Simulation summary

| Formula | Symmetry | Case | measured | Method | Remark | Result |
|---|---|---|---|---|---|---|
| Re3Fe3Ga2 | Pmmm | lattice parameters set to Mn3Fe3Ga2 values | - | PBEsol | - | reflectance (589 nm) 66.44 %; index of refraction at 589 nm 3.319; optical constant k at λ = 589 nm 4.573; index of refraction at 193 nm 1.696; optical constant k at λ = 193 nm 2.228 |
| CdGeCl4 | C2/m | lattice parameters set to CdGeBr4 values | - | GW (G₀W₀@HSE06) | - | computed direct gap Eg,dir 5.501 eV |
| silver gallium telluride (AgGaTe2) | I-42d | -1% strain applied along the [110] axis | - | PBEsol | doubtful: the gap is so narrow that the bands may be inverted | electron effective mass 0.04 m_0 |
| YbPt5 | Cm | biaxially strained by -2% in the (001) plane | - | PBEsol | - | length of lattice vector a 8.852 angstrom; unit cell dimension b 5.147 angstrom; lattice parameter c 5.247 angstrom; ρ 19.26 g/cm^3; ⟨dNN⟩ 2.677 angstrom; smallest first-neighbour distance of platinum 2.568 angstrom |
| AgNiS2 | P6_3/mmc | - | - | r2SCAN | doubtful | electronic density of states near the Fermi level (within about 0.2 eV) 0.651 states/eV per atom |
| C12H16Cl4N2O6Pt | P-1 | - | - | r2SCAN+SOC | - | computed direct gap Eg,dir 1.344 eV |
| C13H16Ru | P212121 | at 2 GPa | - | HISS | - | electron effective mass 3.06 m_0 |
| ordered Ba0.25Ca0.75O | Pm-3m | - | - | r2SCAN | - | VRH Poisson's ratio 0.248; polycrystalline longitudinal sound velocity 6.586 km/s; polycrystalline shear wave velocity 3.812 km/s; elastic-constant Debye temperature TD 498.5 K |
| Sc6Cu2ZnAg3 | I4mm | - | - | HSE06 | - | E_f -0.3 eV per atom |
| ScTiPd6 | P4/mmm | +2% biaxial strain in the (001) plane | - | PET-OMat-S (machine-learned potential) | - | strain-induced change in total energy 7.082 meV atom⁻¹; direction-averaged in-plane stress σip (positive for tension) 3.451 GPa |
| Sn8Ge3C5 | Pm | - | - | PET-OMAD-S (machine-learned potential) | without LO-TO splitting | highest optical phonon frequency at Γ 759 1/cm |
| FeB2 | Pmmn | - | - | r2SCAN | - | electronic density of states near the Fermi level (within about 0.2 eV) 0.249 states/eV per atom |
| Ag5Au3 | P2/m | - | - | r2SCAN | - | ρ 13.51 g/cm^3; ⟨dNN⟩ 2.875 angstrom; length of lattice vector a 7.135 angstrom; unit cell dimension b 2.884 angstrom; lattice parameter c 7.140 angstrom; ∠(a, c) of the conventional cell 109.0 degrees |
| Y3Ni2Ag3 | P-62m | biaxially strained by +1% in the (0001) plane | - | MS1 | - | computed VBM–CBM gap 0.0 eV |
| Hf2TaSe6 | R-3 | - | - | r2SCAN+D3(BJ) | - | electronic density of states near the Fermi level (within about 0.2 eV) 0.403 states/eV per atom |
| Au3In | Pmmn | - | volume 17.98 Å³/atom (diffraction) | PET-MAD-S 1.6 (machine-learned potential) | - | mean atomic volume 19 Å3/atom |
| YCu2BiO2Se2 | Cm | - | - | SevenNet-0 (machine-learned potential) | - | mean atomic volume 17 Å3/atom |
| SrAg2SeTe | P3m1 | biaxially strained by -1.5% in the (10-10) plane | - | PBEsol | - | strain-induced change in total energy 2.739 meV atom⁻¹; direction-averaged in-plane stress σip (positive for tension) -1.126 GPa |
| NpSn3 | Pm-3m | +4.5% biaxial strain in the (001) plane | unstrained NpSn3 (AuCu3 type, Pm-3m): ordered moment 0.3 μB (for Np, Mössbauer resonance) | r2SCAN | - | electronic density of states near the Fermi level (within about 0.4 eV) 0.784 states/eV per atom; largest on-site spin moment 3.980 μ_B; strain-induced change in total energy 21.92 meV atom⁻¹; direction-averaged in-plane stress σip (positive for tension) 2.819 GPa |
| MoZrSe3Te | Pm | - | - | HSE06 | - | computed VBM–CBM gap 0.0 eV |
| BeCu2SiTeSe3 | P1 | 50% unlike-species pairs, P1 ordering | - | r2SCAN | - | electronic density of states near the Fermi level (within about 0.4 eV) 0.229 states/eV per atom |
| BeTe | P42/mnm | - | - | rMS-RPBEl | doubtful: it includes the strain energy of another functional's geometry | E_f -0.4 eV per atom |
| Hf5ZrSn2Ge | Amm2 | - | - | PBEsol | - | electronic density of states near the Fermi level (within about 0.2 eV) 0.355 states/eV per atom |
| AuAlTe2 | I-42d | - | - | MN12-SX | - | computed direct gap Eg,dir 1.225 eV |
| Ti3Mo3CN5 | P3m1 | - | - | PET-OMat-S (machine-learned potential) | - | E_f -0.9 eV per atom |
| MnP-type tungsten phosphide | - | - | - | rSCAN | - | electronic density of states near the Fermi level (within about 0.2 eV) 0.401 states/eV per atom |
| MgSnF6 | Fm-3m | - | - | HSE06 | - | computed VBM–CBM gap 7.5 eV |
| lutetium sulfide (Lu2S3) | Pnma | - | - | r2SCAN+D3(BJ) | - | electron effective mass 0.42 m_0 |
| indium bismuthide (InBi) | P-6m2 | -2% strain applied along the [0001] axis | unstrained InBi (P4/nmm): volume 29.88 Å³/atom (diffraction) | TM | doubtful: it relaxed to a cell whose proportions differ from the given one's by over 8% | mean atomic volume 28 Å3/atom |
| Mg2Sc6O | Fm-3m | 6 GPa | - | MS-B86bl | - | electronic density of states near the Fermi level (within about 0.2 eV) 0.935 states/eV per atom |
| Hf2OsPdP2 | P-4m2 | - | - | r2SCAN | - | elastic stiffness constant C33 211.2 GPa; elastic stiffness constant C44 67.19 GPa; VRH Poisson's ratio 0.358; polycrystalline longitudinal sound velocity 4.678 km/s; polycrystalline shear wave velocity 2.197 km/s; elastic-constant Debye temperature TD 281.9 K |
| Ge | P43212 | - | Ge (Fd-3m): Poisson's ratio 0.207 (isotropic average of measured elastic constants), microindentation hardness 800 kgf/mm² (single crystal), longitudinal speed of sound 5.18 km/s (293 K), Debye temperature 374 K (compiled low-temperature limit); Ge (cubic, Fd-3m): transverse speed of sound 3.207 km/s (0 K) | GFN1-xTB (tight binding) | - | elastic stiffness constant C44 38.29 GPa; VRH Poisson's ratio 0.233; HV (empirical estimate) 5.773 GPa; polycrystalline longitudinal sound velocity 4.516 km/s; polycrystalline shear wave velocity 2.663 km/s; elastic-constant Debye temperature TD 311.8 K |